Computed values

We ran GGA-PBE on Cu5 In3 O4 in Pm (at a pressure of 6 GPa) and found that its density of states within about 0.4 eV of the Fermi level is 0.191 states/eV per atom.

When ZrSi3O8 in P2/m is calculated with SevenNet-0 (machine-learned potential), the formation energy is -2.69 eV per atom.

We ran WC on Pb2 S1 Se1 in R-3m and found that its formation energy is -0.62 eV per atom.

Experiment gives NaVS2 (R3m) a volume of 16.98 Å³/atom (diffraction). We ran PET-OMat-S (machine-learned potential) on O3-NaVS2 in R-3m (remark: not the ground state) and found that its volume is 18.3 Å³ per atom.

When PbSiGe2 in Pmm2 (+4.5% uniaxial strain along [100]) is calculated with GGA-PBE, the energy relative to the unstrained cell is 11.67 meV/atom and the uniaxial stress, positive in tension is 2.987 GPa.

We ran GGA-PBE on Bi7 Ni6 Pd14 in R-3 and found that its theoretical gap between filled and empty bands at the mesh's k-points, which can be wider than the band gap (0 if under 0.1 eV) is 0.00 eV.

When an atomically thin sheet of Pt3 S1 Se4 Te1 (uniaxially strained by -0.8% along a shortest lattice vector) is calculated with GGA-PBEsol, the transverse strain in the plane is 0.222 %.

We ran SevenNet-l3i5 (machine-learned potential) on ZrFeP in P-62m and found that its formation energy is -1.05 eV per atom.

We ran MACE-MPA-0 (machine-learned potential) on HfTi2SiO8 in Pmm2 and found that its formation energy is -3.15 eV per atom.

When Sr2ZrRuO6 in I4/m (+2% uniaxial strain along [001], other dimensions held) is calculated with GGA-PBE, the theoretical band gap is 0.00 eV.

When Ca1 Fe4 Hg1 O8 in R3m is calculated with GGA-PBEsol, the magnetic moment is 0.55 μB per atom.

We ran revPBE+D3(BJ) on Na3As-type trilithium phosphide ((0001) in-plane biaxial strain of +2%) and found that its energy relative to the unstrained cell is 4.693 meV/atom and its mean in-plane stress, positive in tension is 2.784 GPa.

When Ga1 In1 N3 Sc1 in Imm2 is calculated with revTPSS (remark: doubtful: it includes the strain energy of another functional's geometry), the formation energy is -0.57 eV per atom.

We ran PBE0@PBE on Ge3 N4 O2 Si1 in P1 (+0.8% uniaxial deformation along [010]) and found that its theoretical smallest direct gap is 5.305 eV.

We ran HSEsol on B2 In1 N3 in P3m1 (-2.4% uniaxial deformation along [0001]) and found that its theoretical smallest direct gap is 1.282 eV.

We ran PET-OMat-S+D3(BJ) (machine-learned potential) on α-trizinc diphosphide in P4₂/nmc (under biaxial strain of +2% in the (001) plane, other dimensions fixed) and found that its energy relative to the unstrained cell is 7.110 meV/atom and its mean in-plane stress, positive in tension is 2.990 GPa.

When an atomically thin sheet of S3 Se3 Sn2 Ti1 is calculated with HSE (remark: doubtful), the ionization energy is 6.62 eV.

When Sr2ZrTiO6 in I4/m (+1.5% biaxial strain in the (100) plane) is calculated with PET-MAD-S 1.6 (machine-learned potential), the energy relative to the unstrained cell is 5.843 meV/atom and the mean in-plane stress, positive in tension is 4.690 GPa.

When Al1 P2 Sc1 in P3m1 (in the GaAlP₂ lattice) is calculated with rev-vdW-DF2, the electron effective mass is 0.71 electron masses.

We ran PET-OMat-S (machine-learned potential) on a sheet of ZrSe2 and found that its mean in-plane Young's modulus of the sheet is 58.41 N/m.

We ran SevenNet-0 (machine-learned potential) on Al10 Mo1 Nb1 in R-3 and found that its volume is 15.8 Å³ per atom.

When Al1 As5 Ga5 N1 in Pm is calculated with LDA (remark: doubtful: it includes the strain energy of another functional's geometry), the formation energy is -0.29 eV per atom.

Experiment gives SrO (Fm-3m) a volume of 17.19 Å³/atom (298 K, diffraction). When NaCl-type strontium monoxide is calculated with SCAN, the volume is 17.2 Å³ per atom.

When body-centered cubic metallic silver is calculated with EAM (force field), the energy relative to the P63/mmc structure is 36.64 meV/atom.

We ran PBE+D3(BJ) on Nb1 Te4 W1 in Pmn2₁ and found that its theoretical band gap is 0.00 eV.

When SnSi7 in P-4m2 (on the lattice of GeSi7) is calculated with r²SCAN, the mean distance to the nearest neighbour is 2.345 Å and the mean distance from the Sn site to its 4 nearest neighbours is 2.493 Å.

When Sn4S5Se2Te in Cm (+2.25% biaxial strain in the (001) plane) is calculated with r²SCAN, the volume is 26.9 Å³ per atom.

We ran r²SCAN on Ge1 Pd1 Pt1 Si1 in Pmn2₁ (in the PdNiGeSi lattice) and found that its density of states within about 0.2 eV of the Fermi level is 0.223 states/eV per atom.

We ran GGA-PBE on HfNb3Ge4 in Pmmn (remark: doubtful: it includes the strain energy of another functional's geometry) and found that its formation energy is -0.27 eV per atom.

When C3 Mo2 W1 in P-6m2 (at a pressure of 6 GPa) is calculated with GGA-PBEsol, the density of states within about 0.2 eV of the Fermi level is 0.188 states/eV per atom.

When Ge2 O8 Si1 Sn1 in Imm2 (at a pressure of 8 GPa) is calculated with GGA-PBEsol, the hole mass (harmonic mean over directions) is 1.262 m_e.

We ran GGA-PBEsol on Ge1 Si6 Sn5 in P3m1 ((0001) in-plane biaxial strain of -2%) and found that its energy relative to the unstrained cell is 10.10 meV/atom and its mean in-plane stress, positive in tension is -3.094 GPa.